We ran r²SCAN on AlGaZnSe3Te [P1, No. 1] and found that its lowest optical-branch frequency at the BZ center (negative for an imaginary mode) is 74.39 1/cm, its average electronic part of the relative permittivity is 6.641 and its static refractive index n(0) averaged over directions is 2.577.
We ran TM on Ti4PdHg [P4/mmm] and found that its DOS near EF (about ±0.2 eV) is 0.745 states/eV per atom.
When Au4Sr4As3P [Imm2, No. 44] (biaxially strained by -1% in the (001) plane) is calculated with HSE06, the cell volume per atom is 25.8 Å^3/atom.
When paratellurite (tellurium(IV) oxide) is calculated with rMGGAC, the computed Eg^dir is 3.794 eV. When it is measured, the smallest direct gap is 3.79 eV (alpha-TeO2 (paratellurite), powder, diffuse reflectance spectroscopy).
When Mo3Nb2W [Amm2, No. 38] is calculated with WC, the DOS near EF (about ±0.2 eV) is 0.520 states/eV per atom.
When K2ThCu2S4 [C2/m] (at 1.5 GPa) is calculated with GGA-PBEsol, the lowest optical-branch frequency at the BZ center (negative for an imaginary mode) is 76.79 1/cm.
We ran r²SCAN on Pb3PtSr [I4mm, No. 107] (at 5 GPa) and found that its DOS near EF (about ±0.2 eV) is 0.313 states/eV per atom.
We ran HSE06+D3(BJ) on SeOF2 [P1] (at 1 GPa) and found that its lowest optical-branch frequency at the BZ center (negative for an imaginary mode) is 105.5 1/cm.
We ran GGA-PBEsol on TlSr2IO6 [R3, No. 146] (remark: without LO-TO splitting) and found that its highest Γ-point phonon frequency is 645 1/cm.
We ran r²SCAN+SOC on AuAgSn [Imm2] and found that its enthalpy of formation is -0.04 eV per atom.
When HfSi4C5 [Cm, No. 8] is calculated with GGA-PBEsol, the average Hf-site bond length (4 nearest neighbors) is 2.340 Å.
When KHI2 [R-3m, No. 166] is calculated with r²SCAN+D3(BJ), the enthalpy of formation is -0.99 eV per atom.
When Hg2Cd3MgSe2Te4 [P1, No. 1] is calculated with r²SCAN+D3(BJ), the mh* (harmonic average over directions) is 0.197 m_0 and the enthalpy of mixing ΔH_mix from the Cm end members Cd2HgSeTe2 and Mg2HgSeTe2 is -2.650 meV per atom.
When Zr2TiS6 [C2/m, No. 12] is calculated with LDA, the mh* (harmonic average over directions) is 0.656 m_0.
When InPO2 [R-3m] is calculated with GGA-PBEsol, the cell volume per atom is 13.8 Å^3/atom.
We ran GGA-PBEsol on Sn4GeSe5 [R-3m, No. 166] and found that its cell volume per atom is 25.3 Å^3/atom.